How well do first-principles methods describe LiZnNbO4 (P4122)?

Lattice constant a: measured: 6.082 Å (spinel); 6.082 Å (293 K, diffraction); 6.08 Å (diffraction) | calculated: PBEsol 6.063 Å
Lattice constant c: measured: 8.403 Å (spinel) | calculated: PBEsol 8.348 Å
Volume: measured: 11.07 Å³/atom (293 K, diffraction); 11.09 Å³/atom (diffraction) | calculated: PBEsol 10.96 Å³/atom; SevenNet-0 (machine-learned potential) 11.58 Å³/atom; r2SCAN 11.01 Å³/atom; PET-OMAD-S (machine-learned potential) 10.98 Å³/atom